Simulation summary

Compound & Space group & Case & Theory & Remark & Result & lab value \\
\hline
InTl & No. 227 & - & GGA-PBE & - & ΔH_f 0.02 eV/atom & - \\
Ag2CoCu & No. 40 & uniaxial strain ∥ [010]: -1% & SevenNet-l3i5 (machine-learned potential) & - & strain-induced change in total energy 0.309 meV/atom; applied uniaxial stress (σ > 0 for tension) -0.653 GPa & - \\
RbLiSO4 & P63 & - & MACE-MPA-0 (machine-learned potential) & - & volume 15.8 Å3/atom & RbLiSO4 (P21/c): volume = 15.06 Å³/atom (diffraction) \\
BaMoS3 & P63/mmc & +0.8% biaxial strain in the (11-20) plane & GGA-PBEsol & - & volume 22.2 Å3/atom & - \\
LaYSc2O6 & Cm & -1% biaxial strain in the (001) plane & SevenNet-0 (machine-learned potential) & - & strain-induced change in total energy 0.705 meV/atom; half-trace of the in-plane stress tensor (compression negative) -0.830 GPa & - \\
manganese sulfide & No. 36 & [100] axis strained by +1.5%, remaining dimensions unchanged & LDA & doubtful & m_e* 2.47 m_0 & - \\
B1 aluminum nitride & - & - & HSE06@PBE & - & theoretical E_g (direct) 6.831 eV & AlN (F-43m): smallest direct gap = 5.93 eV (film, spectroscopic ellipsometry) \\
GaIn3S2Se2 & No. 156 & biaxially strained by -1% in the (0001) plane & PBEsol+D3(BJ) & - & direction-averaged hole mass m_h (harmonic mean) 0.208 m_0 & - \\
ordered InSe0.75S0.25 & No. 8 & - & LDA & - & ΔH_f -0.53 eV/atom & - \\
rock-salt lead telluride & No. 225 & - & r²SCAN & - & volume 34.9 Å3/atom & volume = 33.90 Å³/atom (diffraction) \\
rock-salt potassium chloride & No. 225 & - & r2SCAN+rVV10 & - & volume 30.3 Å3/atom & volume = 31.15 Å³/atom (diffraction) \\
C49 zirconium disilicide & - & biaxially strained by +1% in the (001) plane & LDA & - & electronic DOS in a window of about ±0.2 eV centered on the Fermi energy 0.242 states/eV per atom & - \\
O8Si2SnTi & No. 143 & - & HSEsol & - & theoretical E_gap 5.32 eV & - \\
carbon & No. 166 & initially R-3m, polymorph 1 & PET-OMat-S (machine-learned potential) & doubtful: it includes the strain energy of another functional's geometry & energy relative to the P63/mmc phase -3.11 meV/atom & - \\
Al2InP3 & No. 156 & biaxially strained by -3.6% in the (0001) plane & GGA-PBEsol & - & unit-cell parameter a 3.819 Å; lattice parameter c 9.930 Å; mass per unit volume 3.465 g cm⁻³; average nearest-neighbor distance ⟨d_NN⟩ 2.364 Å; minimum first-shell distance around Al 2.343 Å; longest Al bond length in the first coordination shell 2.365 Å & - \\
GeSeTh & No. 139 & - & PET-MAD-S 1.6 (machine-learned potential) & - & volume 24.3 Å3/atom & - \\
Fe2GeO4 & No. 227 & ferromagnetically ordered & GGA-PBEsol & - & ΔH_f -1.33 eV/atom & - \\
Ga2AlNSb2 & I-4m2 & on the lattice of Ga2AlNAs2 & r²SCAN & - & electronic DOS in a window of about ±0.2 eV centered on the Fermi energy 0.222 states/eV per atom & - \\
ordered Sn0.5Ge0.5P & No. 160 & - & MACE-MPA-0+D3(BJ) (machine-learned potential) & without LO-TO splitting & highest-frequency Γ mode without LO–TO splitting 380 cm⁻¹ & - \\
BaSrHf2O6 & Fm-3m & - & rSCAN & doubtful & direction-averaged hole mass m_h (harmonic mean) 1.241 m_0 & - \\
Sc2Sb2SeTe5 & Pm & - & PBE+D3(BJ) & - & ΔH_f -0.73 eV/atom & - \\
MoTaTe8W2 & No. 25 & - & r2SCAN+rVV10 & - & electronic DOS in a window of about ±0.4 eV centered on the Fermi energy 0.351 states/eV per atom & - \\
La2ScHf & Pmm2 & - & GGA-PBEsol & - & volume 27.6 Å3/atom & - \\
CoFe & P-6m2 & - & SevenNet-0 (machine-learned potential) & - & ΔH_f -0.09 eV/atom & - \\